Calculated properties

Q: What does DFT (r2SCAN) give for ilmenite AgSbO3 [R-3] (no spin)?
A: The atomic volume is 13.8 Å3/atom.
When AgSbO3 (Fd-3m) is measured, the volume is 13.44 Å³/atom (298 K, diffraction).

Task: estimate the DFT (r2SCAN) result for HgAg2GeSe4 [I-42m].
Answer: atomic volume 26.6 Å3/atom

Q: What does hybrid DFT (HSE06) give for CuPt-type GaInP2?
A: The atomic volume is 23.0 Å3/atom.

Q: What does DFT (r2SCAN) give for kesterite Cu2ZnGeS4 [I-4]?
A: The atomic volume is 18.6 Å3/atom.

Task: estimate the DFT (r2SCAN) result for AgGeSiP3 [Cm].
Answer: atomic volume 20.1 Å3/atom

Q: What does r2SCAN+rVV10 give for C6H4SBr2 [P21/c]?
A: The atomic volume is 13.9 Å3/atom.
Experimentally, it has a volume of 14.62 Å³/atom (173 K, diffraction).

Q: What does r2SCAN-L give for Ga2Cu2Pa [P4/nmm]?
A: The atomic volume is 16.9 Å3/atom.

Q: What does r2SCAN+rVV10 give for GaCdMg [Pnma]?
A: The atomic volume is 20.0 Å3/atom.

Q: What does DFT (r2SCAN) give for PdMn5S8 [F-43m]?
A: The atomic volume is 18.2 Å3/atom.

Q: What does r2SCAN0 give for Sc15Mg8BiO32 [R-3m] (spin polarization neglected)?
A: The atomic volume is 12.0 Å3/atom.

Q: What does DFT (r2SCAN) give for CdNa2Cl4 [Pbam]?
A: The atomic volume is 23.6 Å3/atom.

Q: What does DFT (r2SCAN) give for Er5Ge3C [P63/mcm]?
A: The atomic volume is 21.5 Å3/atom.

Task: estimate the DFT (r2SCAN) result for Mn2Zr [R-3m].
Answer: atomic volume 16.6 Å3/atom

Task: estimate the r2SCAN+rVV10 result for Hg7Tl2 [P-31m].
Answer: atomic volume 26.0 Å3/atom

Q: What does DFT (r2SCAN) give for BiZr2O2 [I4/mmm]?
A: The atomic volume is 16.3 Å3/atom.

Task: estimate the r2SCAN+U result for V4CaO10 [Pmm2].
Answer: atomic volume 13.0 Å3/atom